Formula & Space group & System & Method & Remark & Result & experiment \\
\hline
BaSrTa$_2$N$_2$S$_4$ & I4mm & - & r²SCAN+rVV10 & - & formation energy per atom -1.56 eV atom⁻¹ & - \\
WPd$_3$ & I4/mmm & at 5 GPa & HSE06 hybrid DFT & - & atomic volume 14.4 Å³/atom & - \\
Sc$_2$Ti$_2$O$_7$ & C2/m & - & r2SCAN meta-GGA & - & Debye temperature (elastic) 552.7 K & - \\
Li$_7$TaO$_6$ & R3 & -2.25% biaxial strain in the (11-20) plane & r2SCAN meta-GGA & - & total energy per atom referenced to zero strain 5.819 meV/atom; average in-plane stress (σ$_{xx}$ + σ$_{yy}$)/2 (tensile > 0) -4.544 GPa & - \\
Sr$_2$IrH$_5$ & I4mm & - & N12-SX & without LO-TO splitting & highest phonon wavenumber at q = 0 (without LO–TO splitting) 2025 cm^-1 & - \\
NiGeF6 & R-3 & - & HSE06 hybrid DFT & - & calculated bandgap energy 6.00 eV & - \\
Sc$_2$NiGa$_3$ & P3m1 & - & vdW-DF2 & - & atomic volume 18.6 Å³/atom & - \\
Mg4CuZn & I422 & - & r2SCAN meta-GGA & - & atomic volume 18.5 Å³/atom & - \\
Co$_3$Si & P6$_3$/mmc & +3% biaxial strain in the (10-10) plane, other dimensions held & HISS & - & calculated bandgap energy 0.00 eV & unstrained Co3Si (phase not stated): band gap = 0 eV (metallic, no gap) \\
TaAu5 & C2/m & -1.5% biaxial strain in the (001) plane & r2SCAN meta-GGA & doubtful & total energy per atom referenced to zero strain 4.067 meV/atom & - \\
K$_2$BeGeTe$_4$ & I$\bar{4}$ & +2% biaxial strain in the (001) plane & HSE06 hybrid DFT & - & calculated smallest direct gap 2.055 eV & - \\
Ca2Pd3Ag & R-3m & - & HSE06 hybrid DFT & - & atomic volume 19.8 Å³/atom & - \\
YTiMoIr$_2$ & I$\bar{4}$m2 & - & PET-OMat-S (machine-learned potential) & - & elastic constant C$_{44}$ 40.45 GPa; Hill-averaged Poisson ratio 0.368; longitudinal sound speed in the polycrystalline material 4.560 km s⁻¹; polycrystalline transverse sound velocity 2.083 km s⁻¹; Debye temperature (elastic) 259.9 K & - \\
ordered In$_{0.5}$Ga$_{0.5}$N & P3m1 & - & HSE06 hybrid DFT & - & calculated bandgap energy 1.47 eV & In0.5Ga0.5N (alloy, wurtzite, P63mc): band gap = 1.75 eV (film, 295 K, optical absorption) \\
AgHg$_2$GaSeS$_3$ & Cm & - & r2SCAN meta-GGA & - & mass density 6.381 g/cm^3; ⟨d$_{NN}$⟩ 2.403 Å; length of lattice vector a 8.367 Å; unit-cell parameter b 8.326 Å; c lattice constant 6.982 Å; cell angle beta (conventional cell) 126.2 degrees & - \\
RbNbSe$_3$ & Cmc2$_1$ & +2% biaxial strain in the (001) plane & r²SCANh & - & calculated smallest direct gap 0.621 eV & - \\